Simulation summary

PET-MAD-S 1.6+D3(BJ) (machine-learned potential) gives monoclinic LiHSe (Cc, no. 9) a volume of 17.5 Å³/atom.
DFT-PBEsol predicts that tetragonal AgIn₂AsS₂ (I4̄m2, no. 119) (at 2 GPa) (remark: without LO-TO splitting) has a highest zone-center phonon of 302 cm-1.
DFT-r2SCAN predicts that tetragonal HfTa₂O₄ (I4₁/amd, no. 141) has a lowest optical phonon at the zone centre (negative if imaginary) of -237.7 cm⁻¹.
DFT-PBEsol gives tetragonal YFe₂SiP (I4mm, no. 107) a formation energy of -0.99 eV/atom.
PET-OMAD-S (machine-learned potential) predicts that orthorhombic ScW₅ (Cmmm, no. 65) has a bulk modulus of 231 GPa.
DFT-PBEsol predicts that ScNbB2 (Amm2) (remark: without LO-TO splitting) has a highest zone-center phonon of 729 cm-1.
GW (G₀W₀@HSE06) gives monoclinic Sc₂InAlGaN₅ (Cm, no. 8) a calculated band gap of 3.32 eV.
GAM predicts that hexagonal CuAlS₂ (P6₃/mmc, no. 194) (-1.2% uniaxial strain along [11-20]) (remark: doubtful: the result may have an error that comes from the set-up or the analysis) has a static dielectric constant of 10.8. In the lab, unstrained CuAlS2 (I-42d) shows a static permittivity of 7.78 (average over crystal directions).